{"compound": "trigonal ordered Zn0.5Hg0.5Te", "space_group": "#156", "system": "in the unit cell of CdHgTe2", "method": "PET-MAD-S 1.6 (machine-learned potential)", "elastic constant C44 [GPa]": 14.55, "Voigt-Reuss-Hill Poisson ratio ν_VRH": 0.221, "polycrystalline longitudinal sound velocity [km s⁻¹]": 2.770, "polycrystalline shear wave velocity [km s⁻¹]": 1.657, "Debye temperature from elastic wave velocities [K]": 166.2}
{"compound": "tetragonal Ba2SrPBi", "space_group": "#123", "method": "LDA", "elastic constant C44 [GPa]": 9.36, "Voigt-Reuss-Hill Poisson ratio ν_VRH": 0.290, "polycrystalline longitudinal sound velocity [km s⁻¹]": 3.365, "polycrystalline shear wave velocity [km s⁻¹]": 1.829, "Debye temperature from elastic wave velocities [K]": 183.7}
{"compound": "tetragonal Cs2AuAsI6", "space_group": "#123", "method": "MACE-MPA-0 (machine-learned potential)", "elastic constant C44 [GPa]": 5.04, "Voigt-Reuss-Hill Poisson ratio ν_VRH": 0.276, "polycrystalline longitudinal sound velocity [km s⁻¹]": 2.324, "polycrystalline shear wave velocity [km s⁻¹]": 1.293, "Debye temperature from elastic wave velocities [K]": 122.6}
{"compound": "Cs2PbHgBr6", "space_group": "P4/mmm", "method": "SevenNet-0 (machine-learned potential)", "elastic constant C44 [GPa]": 4.84}
{"compound": "InAlPSb", "space_group": "R3m", "method": "PET-OMat-S (machine-learned potential)", "elastic constant C44 [GPa]": 25.38, "Voigt-Reuss-Hill Poisson ratio ν_VRH": 0.266, "empirical-model Hv [GPa]": 4.411, "polycrystalline longitudinal sound velocity [km s⁻¹]": 4.597, "polycrystalline shear wave velocity [km s⁻¹]": 2.596, "Debye temperature from elastic wave velocities [K]": 282.4}
{"compound": "La2AuZn", "space_group": "P4/mmm", "method": "PET-OMat-S (machine-learned potential)", "elastic constant C44 [GPa]": 21.55, "Voigt-Reuss-Hill Poisson ratio ν_VRH": 0.332, "polycrystalline longitudinal sound velocity [km s⁻¹]": 3.035, "polycrystalline shear wave velocity [km s⁻¹]": 1.523, "Debye temperature from elastic wave velocities [K]": 169.9}
{"compound": "trigonal CrMoN2", "space_group": "#164", "method": "PET-OMat-S (machine-learned potential)", "elastic constant C44 [GPa]": 246.3}
{"compound": "wurtzite cadmium(II) sulfide", "method": "PBE+D3(BJ)", "elastic constant C44 [GPa]": 13.67, "Voigt-Reuss-Hill Poisson ratio ν_VRH": 0.378, "polycrystalline longitudinal sound velocity [km s⁻¹]": 4.103, "polycrystalline shear wave velocity [km s⁻¹]": 1.817, "Debye temperature from elastic wave velocities [K]": 208.9, "experimental value": "C44 14.7 GPa (hexagonal, single crystal, 293 K, ultrasonic), Poisson's ratio 0.38 (hexagonal, polycrystal, 293 K), longitudinal speed of sound 4.24 km/s (wurtzite), transverse speed of sound 1800 m/s (hexagonal, class 6mm, piezoelectrically stiffened shear mode v4D), Debye temperature 215 K (wurtzite, calorimetric, low-temperature limit)"}
{"compound": "tetragonal YMo4N5", "space_group": "#123", "method": "PET-OMAD-S (machine-learned potential)", "elastic constant C44 [GPa]": 14.31, "Voigt-Reuss-Hill Poisson ratio ν_VRH": 0.405}
{"compound": "rhombohedral ordered AlTe0.5Se0.5", "space_group": "#160", "method": "PET-OMat-S+D3(BJ) (machine-learned potential)", "elastic constant C44 [GPa]": 8.13, "Voigt-Reuss-Hill Poisson ratio ν_VRH": 0.251}
{"compound": "Heusler LiAg2Sn", "method": "PBEsol", "elastic constant C44 [GPa]": 47.28, "Drude plasma energy ħω_p averaged over directions [eV]": 7.108, "orientation-averaged ρλ product [10⁻¹⁶ Ω m²]": 11.87, "Voigt-Reuss-Hill Poisson ratio ν_VRH": 0.371}
{"compound": "tetragonal SrMnF4", "space_group": "#140", "method": "CHGNet 0.3.0 (machine-learned potential)", "remark": "doubtful: the cell is unstable against strain in DFT", "elastic constant C44 [GPa]": 4.92, "Voigt-Reuss-Hill Poisson ratio ν_VRH": 0.399}
{"compound": "Zn7S4Se3", "space_group": "R3m", "system": "R3m order with 29% unlike pairs", "method": "Stillinger-Weber (force field)", "elastic constant C44 [GPa]": 29.39, "Voigt-Reuss-Hill Poisson ratio ν_VRH": 0.334, "polycrystalline longitudinal sound velocity [km s⁻¹]": 5.205, "polycrystalline shear wave velocity [km s⁻¹]": 2.600, "Debye temperature from elastic wave velocities [K]": 314.1}
{"compound": "trigonal InCuSnBi", "space_group": "#156", "method": "MACE-MPA-0 (machine-learned potential)", "elastic constant C44 [GPa]": 16.31, "Voigt-Reuss-Hill Poisson ratio ν_VRH": 0.374, "polycrystalline longitudinal sound velocity [km s⁻¹]": 2.522, "polycrystalline shear wave velocity [km s⁻¹]": 1.132, "Debye temperature from elastic wave velocities [K]": 127.7}
{"compound": "trigonal ScY2N3", "space_group": "#164", "system": "in the unit cell of GdY2N3", "method": "PBEsol", "elastic constant C44 [GPa]": 94.61, "Voigt-Reuss-Hill Poisson ratio ν_VRH": 0.172, "polycrystalline longitudinal sound velocity [km s⁻¹]": 7.140, "polycrystalline shear wave velocity [km s⁻¹]": 4.495, "Debye temperature from elastic wave velocities [K]": 603.9}
{"compound": "hexagonal SmGd", "space_group": "#194", "method": "MACE-MPA-0 (machine-learned potential)", "elastic constant C44 [GPa]": 22.33, "Voigt-Reuss-Hill Poisson ratio ν_VRH": 0.249, "polycrystalline longitudinal sound velocity [km s⁻¹]": 3.048, "polycrystalline shear wave velocity [km s⁻¹]": 1.763, "Debye temperature from elastic wave velocities [K]": 181.3}
{"compound": "VN", "space_group": "Fm-3m", "method": "PBEsol", "elastic constant C44 [GPa]": 136.9, "Voigt-Reuss-Hill Poisson ratio ν_VRH": 0.280, "polycrystalline longitudinal sound velocity [km s⁻¹]": 9.560, "polycrystalline shear wave velocity [km s⁻¹]": 5.286, "Debye temperature from elastic wave velocities [K]": 861.0, "experimental value": "Debye temperature 527 K (NaCl type, 298 K, diffraction, X-ray Debye-Waller factors); VN (Fm-3m): C44 133 GPa (film, line-focus acoustic microscopy), Poisson's ratio 0.256 (film, VRH average of measured elastic constants)"}
{"compound": "Ti", "space_group": "Fm-3m", "method": "PBEsol", "elastic constant C44 [GPa]": 58.41}
{"compound": "Ta2HfNbCo6Al2", "space_group": "P3m1", "method": "MACE-MPA-0 (machine-learned potential)", "elastic constant C44 [GPa]": 41.70}
{"compound": "CdZnTe2", "space_group": "P3m1", "method": "PET-OMAD-S (machine-learned potential)", "elastic constant C44 [GPa]": 15.22, "Voigt-Reuss-Hill Poisson ratio ν_VRH": 0.323, "polycrystalline longitudinal sound velocity [km s⁻¹]": 3.378, "polycrystalline shear wave velocity [km s⁻¹]": 1.728, "Debye temperature from elastic wave velocities [K]": 183.3}
{"compound": "Cd2SSe", "space_group": "P3m1", "system": "on the lattice of Hg2SSe", "method": "MACE-MPA-0 (machine-learned potential)", "elastic constant C44 [GPa]": 12.70, "Voigt-Reuss-Hill Poisson ratio ν_VRH": 0.332, "polycrystalline longitudinal sound velocity [km s⁻¹]": 3.469, "polycrystalline shear wave velocity [km s⁻¹]": 1.740, "Debye temperature from elastic wave velocities [K]": 189.0}
{"compound": "rhombohedral Ag3NiAl4", "space_group": "#146", "method": "PET-OMat-S (machine-learned potential)", "elastic constant C44 [GPa]": 13.81, "Voigt-Reuss-Hill Poisson ratio ν_VRH": 0.445, "polycrystalline longitudinal sound velocity [km s⁻¹]": 4.254, "polycrystalline shear wave velocity [km s⁻¹]": 1.337, "Debye temperature from elastic wave velocities [K]": 181.1}
{"compound": "In3Al2P5", "space_group": "R3m", "method": "PET-OMat-S (machine-learned potential)", "elastic constant C44 [GPa]": 32.04, "Voigt-Reuss-Hill Poisson ratio ν_VRH": 0.274, "empirical-model Hv [GPa]": 5.397, "polycrystalline longitudinal sound velocity [km s⁻¹]": 5.484, "polycrystalline shear wave velocity [km s⁻¹]": 3.060, "Debye temperature from elastic wave velocities [K]": 351.3}
{"compound": "WSe2", "space_group": "P63/mmc", "system": "on the lattice of WS2", "method": "PET-MAD-S 1.6+D3(BJ) (machine-learned potential)", "elastic constant C44 [GPa]": 19.91, "Voigt-Reuss-Hill Poisson ratio ν_VRH": 0.299, "experimental value": "WSe2 (2H, P63/mmc): C44 18.6 GPa (few layers, 300 K, Raman spectroscopy with linear chain analysis)"}